Simulation summary

With RPBE, we obtain for tetragonal Sc2PBr (space group P4/mmm, tetragonal) (at 8 GPa) a volume of 17.8 Å3/atom.

Calculations on orthorhombic Ni2IrFe (space group Pmm2, orthorhombic) (at 3 GPa) with CHGNet 0.3.0 (machine-learned potential) yield a volume of 11.6 Å3/atom.

Calculations on orthorhombic LiNaO8Cl2 (space group Amm2, orthorhombic) with GGA-PBE yield a volume of 13.7 Å3/atom.

With GGA-PBE, we obtain for trigonal NbSi4C5 (space group P3m1, trigonal) a volume of 11.3 Å3/atom.

With GGA-PBEsol, we obtain for orthorhombic barium dibromide (space group Pnma, orthorhombic) a volume of 32.7 Å3/atom. In experiments on BaBr2 (Pnma), the volume is 33.90 Å³/atom (diffraction).

With GGA-PBE, we obtain for tetragonal RhIr (space group P4/mmm, tetragonal) a volume of 14.3 Å3/atom.

Calculations on HfO2 (space group P42/nmc) (+1% biaxial strain in the (001) plane) with PET-OMat-S (machine-learned potential) yield a volume of 11.4 Å3/atom. Measurements on unstrained HfO2 (P21/c) find a volume of 11.53 Å³/atom (diffraction).

With GGA-PBE, we obtain for rhombohedral Rh3Se8 (space group R-3, rhombohedral) a volume of 20.4 Å3/atom. Measurements on it find a volume of 19.29 Å³/atom (diffraction).

Calculations on β-PbO2 (space group P42/mnm) with MACE-MPA-0 (machine-learned potential) yield a volume of 14.9 Å3/atom. Experiment gives it a volume of 13.88 Å³/atom (diffraction).

With r²SCAN, we obtain for L12 Ni3Pd (space group Pm-3m) a volume of 11.7 Å3/atom.

Calculations on K2ZnH2Br2 (space group P4/mmm) with PBE+D3(BJ) yield a volume of 22.8 Å3/atom.

With AM05, we obtain for orthorhombic Cr2WTaP4 (space group Amm2, orthorhombic) a volume of 13.3 Å3/atom.